First-principles data

formula  space group  method  remark  calculated energy gap [eV]  lab value
AgP₄I  P1̄  HSE  -  1.1  -
Tm₄SeS₅  P1  r²SCAN  4f levels left out  2.5  -
orthorhombic lead(II) bromide  -  HSE06 with spin-orbit coupling  -  3.4  optical gap 3.97 eV (8 K, polarized reflectance)
Cs₃AuSe  P4/nmm  HSE  -  2.1  -
rock-salt cesium fluoride  -  G0W0 with spin-orbit coupling  -  9.0  band gap 9.9 eV (rocksalt)
K2MgSc2S5  R3m  HSE  -  2.4  -
cerussite (lead carbonate)  Pnma  HSE  -  4.6  band gap 4.4 eV
BaGa₂Se₄  I422  HSE  -  2.7  -
KCaCl3  R3c  r²SCAN  -  6.2  -
YPaSe₄  P2/c  HSE  -  2.3  -
BeGa₂Se₄  I4̄  HSE  -  2.9  -
CsZnBrCl3  P1  r²SCAN  -  2.5  -